Cu1 Mg1 Sc2 [P4/mmm]
functional: r²SCAN
average volume per atom: 20 Å3/atom

ThP2O7 [Pa-3]
functional: r²SCAN
average volume per atom: 18 Å3/atom

Cu1 Rh1 Sn1 Zr1 [F$\bar{4}$3m]
functional: r²SCAN
average volume per atom: 17 Å3/atom

Ir1 La1 Si1 [P2$_1$/c]
functional: r²SCAN
average volume per atom: 22 Å3/atom
measured: Ir1 La1 Si1 (P213): volume 21.47 Å³/atom (diffraction)